First-principles data

compound; space group; system; measured; method; remark; result
alpha-cristobalite SiO2; P41212; +1% biaxial strain in the (110) plane; unstrained SiO2 (quartz, P3121): band gap 9.0 eV (approximate); DD-r2SCANH; -; calculated energy gap 10.48 eV
InSbSeTe2; #12; under uniaxial strain of +3% in the [010] direction; -; rVV10; -; "E_strain 3.951 meV per atom; axial stress under uniaxial loading (tensile positive) 1.317 GPa"
GeSc2STe3; #160; +1% biaxial strain parallel to (0001); -; rVV10; -; minimum optical phonon frequency ω_min at the Γ point (imaginary modes negative) 33.03 cm-1
BiTlF6; R-3; -; -; HSE06; -; calculated minimum direct band gap 4.381 eV
SnCdLi2Se4; #121; -; -; PBEsol; without LO-TO splitting; highest phonon wavenumber at q = 0 (without LO–TO splitting) 358 cm-1
SrO2; C2/c; at 5 GPa; SrO2 (tetragonal, I4/mmm) at ambient pressure: density 4.78 g/cm³ (298 K); PBEsol; -; "lattice parameter a 7.346 Å; unit cell dimension b 3.476 Å; unit cell dimension c 7.357 Å; mass density 5.074 g/cm³; mean NN distance 1.820 Å; minimum first-shell distance around O 1.480 Å"
CoRh5; #123; under an applied pressure of 1.5 GPa; -; LDA; -; "DOS within ~0.4 eV of EF 1.478 states/eV per atom; electron spin polarization in an energy window around EF -0.90 %; largest local magnetic moment (spin contribution) 1.226 μB"
MgBa4Se5; #166; -; -; PBEsol; -; "hole effective mass mh* harmonically averaged over directions 0.513 m0; arithmetic mean of the Voigt and Reuss shear moduli 20.11 GPa; Young's modulus E in the Hill approximation 52.24 GPa; single-crystal elastic constant C11 62.96 GPa; single-crystal elastic constant C12 32.68 GPa"
Cu2Na4PSb; #38; -; -; HSE06; -; calculated minimum direct band gap 1.349 eV
Ag4Si; #121; -; -; PET-OMat-S (machine-learned potential); -; average volume per atom 18.5 Å³ per atom
YNaSeTe; #24; biaxially strained by +1.6% in the (001) plane, cell otherwise fixed; -; r2SCAN; -; "mean NN distance 2.857 Å; minimum first-shell distance around Te 2.980 Å; distance from Te to its farthest first-shell neighbor 3.198 Å"
MoBaF6; #166; -; -; r2SCAN; -; calculated energy gap 0.00 eV
Cs3TeO4Cl; #215; -; -; PBEsol; -; static dielectric constant ε0 8.9
Ca2SnTe3; Immm; +2% uniaxial strain along [010]; -; GLLB-SC; -; calculated energy gap 1.91 eV
B1 InN; -; under uniaxial strain of +1.5% in the [110] direction; unstrained InN (P63mc): volume 15.39 Å³/atom (diffraction); GFN1-xTB (tight binding); -; average volume per atom 14.4 Å³ per atom
AlGa2InN2As2; #6; under an applied pressure of 2 GPa; -; PBEsol+D3(BJ); -; DOS within ~0.2 eV of EF 0.148 states/eV per atom
GaKO2; #122; -; -; WC; -; calculated energy gap 3.03 eV
AlTi6Si; #187; -; -; PBEsol; -; "single-crystal elastic constant C33 256.2 GPa; single-crystal elastic constant C44 63.61 GPa; isotropic Poisson ratio (VRH) 0.378"
Ti2W7; P-3m1; -; -; MACE-MPA-0 (machine-learned potential); -; average volume per atom 16.1 Å³ per atom
Ti4Ga3; P6/mmm; -; -; PBEsol; -; "single-crystal elastic constant C33 255.2 GPa; single-crystal elastic constant C44 99.85 GPa; isotropic Poisson ratio (VRH) 0.188; longitudinal sound velocity vl (polycrystalline) 6.559 km s⁻¹; vt (polycrystal) 4.064 km s⁻¹; θD from elastic constants 537.9 K"
CdCa2Se2F2; #115; -; -; r2SCAN; -; "minimum optical phonon frequency ω_min at the Γ point (imaginary modes negative) 60.63 cm-1; orientationally averaged electronic relative permittivity εr,∞ 4.679; mean long-wavelength refractive index 2.163"
V2Fe3Al; P4/mmm; -; -; PBEsol; without LO-TO splitting; highest phonon wavenumber at q = 0 (without LO–TO splitting) 389 cm-1
AlPSe3; #12; -; -; PBEsol+D3; doubtful: it includes the strain energy of another functional's geometry; formation energy -0.34 eV/atom
CuNb; #123; -; -; PBEsol; -; calculated energy gap 0.00 eV
HfTaAl; Ima2; -; -; MACE-MPA-0 (machine-learned potential); doubtful: it relaxed to a cell whose proportions differ from the given one's by over 8%; "arithmetic mean of the Voigt and Reuss shear moduli 47.69 GPa; Young's modulus E in the Hill approximation 129.0 GPa; isotropic Poisson ratio (VRH) 0.352; longitudinal sound velocity vl (polycrystalline) 4.282 km s⁻¹; vt (polycrystal) 2.046 km s⁻¹; θD from elastic constants 257.8 K"
Ga4Ni4ScMgLa2; #12; -; -; PBEsol; -; "longitudinal sound velocity vl (polycrystalline) 4.334 km s⁻¹; vt (polycrystal) 1.939 km s⁻¹; θD from elastic constants 249.8 K"
AlPtRh2; #123; -; -; PBEsol; without LO-TO splitting; highest phonon wavenumber at q = 0 (without LO–TO splitting) 262 cm-1
CdHg2ZnTeS3; Amm2; +6.75% shear strain between [010] and [001]; -; r2SCAN; -; "mean NN distance 2.485 Å; minimum first-shell distance around S 2.323 Å; distance from S to its farthest first-shell neighbor 2.617 Å"
SnPt2La; #166; -; -; HSE06; -; DOS within ~0.2 eV of EF 0.441 states/eV per atom
AgCuF6; R-3; +1.2% biaxial strain in the (11-20) plane; -; HSE06; -; "largest local magnetic moment (spin contribution) 1.245 μB; E_strain 1.174 meV per atom; mean in-plane normal stress in the tension-positive convention 1.193 GPa"
Zn2Pb2BeTe5; #160; -; -; r2SCAN; without LO-TO splitting; highest phonon wavenumber at q = 0 (without LO–TO splitting) 406 cm-1
Cd2Li2PSb; #160; -; -; SevenNet-l3i5 (machine-learned potential); -; "single-crystal elastic constant C44 16.94 GPa; isotropic Poisson ratio (VRH) 0.319; longitudinal sound velocity vl (polycrystalline) 3.607 km s⁻¹; vt (polycrystal) 1.861 km s⁻¹; θD from elastic constants 221.0 K"